How well do first-principles methods describe ZrN (Fm-3m)?

Volume: expt.: 11.99 Å³/atom (diffraction) | calculated: a learned potential, on a structure that the potential relaxed and DFT didn't, by a learned potential, on a structure that it relaxed and DFT didn't 11.84 Å³/atom
Formation energy: expt.: -368.4 kJ/mol, or -1.909 eV/atom (formation enthalpy, B1) | calculated: a learned potential, on a structure that the potential relaxed and DFT didn't, by a learned potential, on a structure that it relaxed and DFT didn't -1.91 eV/atom